At the DFT-PBEsol level, NaLiZnO2 (P3m1) shows a lowest optical phonon at the zone centre (negative if imaginary) of 145.8 cm⁻¹, a mean lattice thermal conductivity at 300 K of 5.279 W/(m K), a lattice thermal conductivity across the c axis at 300 K of 6.078 W/(m K), a lattice thermal conductivity along the c axis at 300 K of 3.681 W/(m K) and a mean lattice thermal conductivity at 300 K with a single isotope of each element of 5.344 W/(m K).

At the DFT-r2SCAN level, Cu1 La2 Li1 O2 S2 (No. 115) (ε_biax = -1.6% in the (100) plane) shows a lowest optical phonon at the zone centre (negative if imaginary) of 74.13 cm⁻¹, a mean electronic relative permittivity of 5.830 and a long-wavelength refractive index (mean over directions) of 2.414.

At the DFT-r2SCAN level, Al1 B2 Ga1 Sb4 (No. 25) (ε_biax = +3% in the (001) plane) shows a lowest optical phonon at the zone centre (negative if imaginary) of 72.07 cm⁻¹.

According to MACE-MPA-0 (machine-learned potential), B2 Nb4 O1 Sn1 (No. 187) has a lowest optical phonon at the zone centre (negative if imaginary) of 46.98 cm⁻¹.

At the DFT-r2SCAN level, Ge1 Li2 Ra1 Se4 (No. 121) shows a lowest optical phonon at the zone centre (negative if imaginary) of 55.81 cm⁻¹, a mean electronic relative permittivity of 5.041 and a long-wavelength refractive index (mean over directions) of 2.245.

According to PET-OMAD-S (machine-learned potential), MoW3N4 (Amm2) has a lowest optical phonon at the zone centre (negative if imaginary) of 111.1 cm⁻¹.

At the DFT-HSE06 level, As1 Co3 Mg2 (No. 166) (remark: doubtful: the run may have ended in a false, metastable or unconverged electronic or spin state) shows a lowest optical phonon at the zone centre (negative if imaginary) of -260.3 cm⁻¹.

According to DFT-r2SCAN, Al1 As2 In2 N1 (No. 119) (ε_biax = +0.5% in the (001) plane) has a lowest optical phonon at the zone centre (negative if imaginary) of 73.04 cm⁻¹.

At the DFT-PBEsol level, Al1 In3 P3 Sb1 (No. 25) (same cell size and shape as In3AlAs3Sb) shows a lowest optical phonon at the zone centre (negative if imaginary) of 61.09 cm⁻¹.

At the PET-OMat-S (machine-learned potential) level, ordered SnSe0.5S0.5 (No. 12) shows a lowest optical phonon at the zone centre (negative if imaginary) of -48.47 cm⁻¹.

At the DFT-PBEsol level, Ni2 O6 Sb1 Sc1 (No. 146) (ε_biax = -0.5% in the (11-20) plane) (remark: not the ground state) shows a lowest optical phonon at the zone centre (negative if imaginary) of 166.4 cm⁻¹.

At the DFT (LDA) level, B2 N1 P1 (No. 115) (at a pressure of 2 GPa) shows a lowest optical phonon at the zone centre (negative if imaginary) of 407.2 cm⁻¹.

At the DFT-PBEsol level, ordered CaS0.5Se0.5 (No. 166) (ε_biax = +1.5% in the (0001) plane) shows a lowest optical phonon at the zone centre (negative if imaginary) of 146.8 cm⁻¹, a mean electronic relative permittivity of 5.500, a mean lattice thermal conductivity at 300 K of 8.211 W/(m K), a lattice thermal conductivity across the c axis at 300 K of 8.209 W/(m K), a lattice thermal conductivity along the c axis at 300 K of 8.215 W/(m K) and a mean lattice thermal conductivity at 300 K with a single isotope of each element of 8.633 W/(m K).

According to GAM, Br1 Cl1 O2 Sr2 Zn1 (No. 107) has a lowest optical phonon at the zone centre (negative if imaginary) of 69.49 cm⁻¹, a mean electronic relative permittivity of 3.633, a long-wavelength refractive index (mean over directions) of 1.906 and a birefringence (extraordinary less ordinary index) of -0.025.

According to PET-MAD-S 1.6+D3(BJ) (machine-learned potential), Cs2AgRhF6 (Fm-3m) has a lowest optical phonon at the zone centre (negative if imaginary) of 71.44 cm⁻¹.

At the DFT-PBEsol level, MgNb2Ti (P4/mmm) shows a lowest optical phonon at the zone centre (negative if imaginary) of 86.92 cm⁻¹.

According to DFT-PBEsol, Al2 As2 In3 P3 (No. 160) (at a pressure of 3 GPa) has a lowest optical phonon at the zone centre (negative if imaginary) of 33.56 cm⁻¹.

At the PET-MAD-S 1.6 (machine-learned potential) level, Ag1 B1 S2 (No. 12) (same cell size and shape as AgBSe2) shows a lowest optical phonon at the zone centre (negative if imaginary) of 62.29 cm⁻¹.

According to PET-OMat-S (machine-learned potential), ordered Sn0.375Ge0.25Si0.375 (No. 156) has a lowest optical phonon at the zone centre (negative if imaginary) of 13.57 cm⁻¹.

According to DFT-PBEsol, ordered In0.75Al0.25As (No. 115) has a lowest optical phonon at the zone centre (negative if imaginary) of 45.80 cm⁻¹, a mean lattice thermal conductivity at 300 K of 14.13 W/(m K), a lattice thermal conductivity across the c axis at 300 K of 15.60 W/(m K), a lattice thermal conductivity along the c axis at 300 K of 11.19 W/(m K) and a mean lattice thermal conductivity at 300 K with a single isotope of each element of 14.15 W/(m K).

At the DFT-PBEsol level, CsO3 (cesium ozonide) (No. 4) (remark: doubtful: it relaxed to a cell whose proportions differ from the given one's by over 8%) shows a lowest optical phonon at the zone centre (negative if imaginary) of 44.04 cm⁻¹.

Experiment gives unstrained BaTiO3 (P4mm) a refractive index of 2.4 (average). Experiment gives unstrained BaTiO3 (tetragonal perovskite, P4mm) an electronic permittivity of 5.3 (single crystal, ellipsometry). According to DFT-PBEsol, tetragonal BTO (ε_biax = -2.4% in the (110) plane) has a lowest optical phonon at the zone centre (negative if imaginary) of -117.5 cm⁻¹, a mean electronic relative permittivity of 6.531 and a long-wavelength refractive index (mean over directions) of 2.556.

At the HSE06+D3 level, P1 Se4 Y1 (No. 2) (at a pressure of 1.5 GPa) shows a lowest optical phonon at the zone centre (negative if imaginary) of 56.68 cm⁻¹.

According to DFT-PBEsol, C3 Hf4 N1 (No. 123) has a lowest optical phonon at the zone centre (negative if imaginary) of 111.9 cm⁻¹, a resistivity from phonons at 300 K (in the basal plane) of 13.12 μΩ cm, a resistivity from phonons at 300 K (along c) of 18.06 μΩ cm, an electron-phonon coupling constant λ of 0.337 and an electrons' mean free path at 300 K of 12.73 nm.